Computed values

At the DFT-PBE level, AlTi₄GeC₂ (P-6m2) shows a mean density of states in a window of roughly ±0.2 eV centred on EF of 0.376 states/eV per atom. At the DFT-PBE level, HgSrPBr (Pmm2) (-1% [001] uniaxial strain) (remark: without LO-TO splitting) shows a highest Γ-point phonon frequency of 329 cm⁻¹. According to DFT-PBE, PdTe2 (P-3m1) (at 3 GPa) has a cell volume per atom of 23.9 Å3/atom. Experimentally, PdTe2 (P-3m1) at ambient pressure has a volume of 23.90 Å³/atom (113 K, diffraction). According to DFT (LDA), Al₃ScO₆ (P-3m1) has an average electron effective mass of 1.87 m_e.